Simulation summary

Ba₂AuN in R3m, No. 160 was studied in GGA-PBEsol, where its average volume per atom equals 26.7 Å³/atom. Within r²SCAN, Y3Ru2Pb in P4/mmm is found to have a DOS within ~0.2 eV of E_F of 0.584 states/eV per atom. TiSnPt₂S₈ in P2/m, No. 10 was studied in LDA (remark: doubtful: it relaxed to a cell whose proportions differ from the given one's by over 8%), where its average volume per atom equals 18.2 Å³/atom. Within LDA, NiAs-type MgTe (uniaxially strained by +1% along [11̄00], zero transverse strain) is found to have an electron effective mass of 0.26 m_e. Within HSE06+D3(BJ), ordered GaSe₀.₅S₀.₅ in P2₁/m, No. 11 (remark: doubtful: it includes the strain energy of another functional's geometry) is found to have a ΔH_f of -0.74 eV per atom. Within GGA-PBEsol, Ta₃WCo₈ in R3m, No. 160 (magnetic ordering: ferromagnetic) is found to have an average volume per atom of 12.1 Å³/atom. Within DD-RSH-CAM, wolframite InTaO4 in P2/c (-1% biaxial strain in the (010) plane) is found to have a strong-absorption edge at α = 10 × 10⁴ cm⁻¹ of 6.816 eV, a 589 nm reflectivity of 10.81 %, a refractive index n (λ = 589 nm) of 1.980, an optical constant k at λ = 589 nm of 0.000, a refractive index n (λ = 193 nm) of 2.519 and an optical constant k at λ = 193 nm of 0.001. Within GGA-PBEsol, MoPF₆ in R3̄, No. 148 is found to have an average volume per atom of 13.5 Å³/atom. Pd₃Au₃In₂ in Pmmm, No. 47 (ε_[001] = -0.5%, uniaxial) was studied in r²SCAN, where its longest Pd–neighbour distance in the first coordination sphere equals 2.928 angstrom and its average transverse strain equals 0.213 %. Within WC, Pd₇In in I4/mmm, No. 139 (uniaxially strained by -4.5% along [001], zero transverse strain) is found to have a DOS within ~0.2 eV of E_F of 1.210 states/eV per atom. Within LDA, Ge2N2O in Imm2 (-1% biaxial strain in the (100) plane) is found to have an electron effective mass of 0.36 m_e. Within r²SCAN, Y₂Sc₃Ga₂N₇ in I4mm, No. 107 is found to have an average volume per atom of 12.1 Å³/atom. ordered Ti₄Mo₀.₅W₀.₅Ni₃ in I4/mmm, No. 139 was studied in r²SCAN, where its average volume per atom equals 14.0 Å³/atom. V2FePd5 in P-4m2 was studied in PBEsol+DMFT, where its theoretical band gap equals 0.00 eV. Within MACE-MPA-0 (machine-learned potential), ordered BaCd₂Si₁.₅Ge₀.₅O₇ in Pm, No. 6 is found to have a ΔH_f of -2.33 eV per atom. Within r²SCAN, AgHg₂GaTe₄ in I4̄2m, No. 121 (remark: doubtful: the gap is so narrow that the bands may be inverted) is found to have an orientationally averaged effective hole mass (harmonic average) of 0.071 m_e. GePbC₂ in P3m1, No. 156 (at 2 GPa) was studied in LDA, where its average volume per atom equals 14.7 Å³/atom. Within PET-OMat-S (machine-learned potential), HfTiMoCo in P4mm, No. 99 is found to have a lowest zone-center optical phonon frequency (negative if imaginary) of 98.06 1/cm. In the lab, unstrained Cr0.25Pt0.75 (Pm-3m) shows a saturation moment per atom of 0.63 μB (spontaneous magnetization). Within WC, L12 CrPt₃ (+3% biaxial (110) strain at constant perpendicular cell length) is found to have a net magnetization of 0.69 μ_B/atom. LaYO₃ in R3̄, No. 148 (+1.5% biaxial strain parallel to (112̄0)) was studied in GGA-PBEsol (remark: doubtful), where its orientationally averaged effective hole mass (harmonic average) equals 1.482 m_e. Ac2SeTeF2 in P-3m1 was studied in SevenNet-l3i5 (machine-learned potential), where its average volume per atom equals 25.2 Å³/atom. Within PET-OMat-S (machine-learned potential), ErAuAg4 in F-43m (remark: not the ground state) is found to have a polycrystalline longitudinal sound velocity of 3.106 km/s, a polycrystalline transverse sound velocity of 1.304 km/s and a Debye temperature derived from elastic moduli of 163.1 K. Within r²SCAN, NaSn₂Te₃ in Immm, No. 71 is found to have an average volume per atom of 31.1 Å³/atom. ZnV₂O₆ in C2, No. 5 (uniaxially strained by -3% along [100], zero transverse strain) was studied in GGA-PBEsol, where its ⟨d_NN⟩ equals 1.733 angstrom and its shortest Zn nearest-neighbour distance equals 1.903 angstrom.